Simulation summary

| formula | space group | case | method | result | experiment |
|---|---|---|---|---|---|
| CsCl-type rubidium bromide | - | - | GGA-PBEsol | a-axis lattice constant 4.072 Å; density 4.066 g/cm3; average nearest-neighbor distance 3.527 Å; minimum distance from Rb to its nearest neighbors 3.527 Å; longest Rb bond length in the first coordination shell 3.527 Å | RbBr (Fm-3m): density 3.4 g/cm³ |
| Zn₂SSe | P4̄m2, #115 | +1.6% isotropic strain within the (110) plane | GGA-PBE | a-axis lattice constant 3.944 Å; unit-cell edge length c 5.671 Å; density 4.555 g/cm3; average nearest-neighbor distance 2.408 Å; minimum distance from Zn to its nearest neighbors 2.387 Å; longest Zn bond length in the first coordination shell 2.471 Å | - |
| CaMn2Sb2 | P-3m1 | at 6 GPa | GGA-PBE | a-axis lattice constant 4.285 Å; unit-cell edge length c 7.218 Å; density 5.693 g/cm3; average nearest-neighbor distance 2.679 Å; minimum distance from Mn to its nearest neighbors 2.580 Å; longest Mn bond length in the first coordination shell 2.942 Å | CaMn2Sb2 (P-3m1) at ambient pressure: a = 4.536, c = 7.493 Å (single crystal, single-crystal XRD) |
| Sb₂SeTe₂ | - | two-dimensional structure | GGA-PBE | a-axis lattice constant 4.229 Å; average nearest-neighbor distance 2.975 Å; thickness excluding van der Waals radii 7.285 Å; minimum distance from Te to its nearest neighbors 3.007 Å; longest Te bond length in the first coordination shell 3.182 Å | - |
| NiPd₂CoGe₄ | Pm, #6 | - | LDA | a-axis lattice constant 5.503 Å; b lattice parameter 3.398 Å; unit-cell edge length c 5.998 Å; density 9.196 g/cm3; average nearest-neighbor distance 2.371 Å; lattice parameter β (conventional cell) 90.15 ° | - |
| Sc₂YN₃ | C2/m, #12 | +1% isotropic strain within the (001) plane | GGA-PBE | a-axis lattice constant 5.756 Å; b lattice parameter 9.974 Å; unit-cell edge length c 5.676 Å; density 4.781 g/cm3; average nearest-neighbor distance 2.297 Å; minimum distance from Y to its nearest neighbors 2.389 Å | - |
| Zr₃Hf₂O₁₀ | R3̄m, #166 | under an applied pressure of 5 GPa | GGA-PBE | a-axis lattice constant 3.582 Å; unit-cell edge length c 43.88 Å; density 8.077 g/cm3; average nearest-neighbor distance 2.186 Å; minimum distance from Zr to its nearest neighbors 2.197 Å; longest Zr bond length in the first coordination shell 2.209 Å | - |
| Cu₂CoSnSe₄ (copper cobalt tin selenide) | Fmm2, #42 | - | LDA | a-axis lattice constant 7.848 Å; b lattice parameter 7.861 Å; unit-cell edge length c 10.90 Å; density 6.129 g/cm3; average nearest-neighbor distance 2.329 Å; minimum distance from Cu to its nearest neighbors 2.352 Å | Cu2CoSnSe4 (tetragonal, I-42m): density 5.66 g/cm³ (X-ray density) |
| Ga₂InAs₃ | C222₁, #20 | - | GGA-PBEsol | a-axis lattice constant 5.815 Å; b lattice parameter 17.37 Å; unit-cell edge length c 5.801 Å; density 5.429 g/cm3; average nearest-neighbor distance 2.484 Å | - |
| In₂Sc₃N₅ | I4/mmm, #139 | +2.25% [001] uniaxial strain | GGA-PBE | a-axis lattice constant 3.225 Å; unit-cell edge length c 23.68 Å; density 5.860 g/cm3; average nearest-neighbor distance 2.264 Å; minimum distance from Sc to its nearest neighbors 2.240 Å; longest Sc bond length in the first coordination shell 2.388 Å | - |
| NbInS₂Se₂ | Pm, #6 | +0.75% [001] uniaxial strain | PBE+D3(BJ) | a-axis lattice constant 5.789 Å; b lattice parameter 3.571 Å; unit-cell edge length c 6.703 Å; density 5.154 g/cm3; average nearest-neighbor distance 2.522 Å; minimum distance from Se to its nearest neighbors 2.646 Å | - |
| Pd₂GeSi | P2₁, #4 | -1.2% isotropic strain within the (001) plane | GGA-PBEsol | a-axis lattice constant 4.904 Å; b lattice parameter 4.662 Å; unit-cell edge length c 5.257 Å; density 8.712 g/cm3; average nearest-neighbor distance 2.470 Å; minimum distance from Pd to its nearest neighbors 2.415 Å | - |